First-principles data

Formula; Symmetry; experiment; Functional; Result
tetragonal ScBaSb; P4/nmm; -; r²SCAN+rVV10; "spin polarisation of the current, negative for the minority spin 63 %; root-mean-square Fermi velocity 2.56 10⁵ m/s; lowest plasma frequency of any direction 1.62 eV; resistivity times mean free path 47.8 10⁻¹⁶ Ω m²; resistivity times mean free path, along the best axis 46.7 10⁻¹⁶ Ω m²; resistivity times mean free path, along the worst axis 50.3 10⁻¹⁶ Ω m²"
NaCl-type yttrium monotelluride; -; bulk modulus 67 GPa (powder, high-pressure energy-dispersive XRD); PBEsol; bulk modulus 69 GPa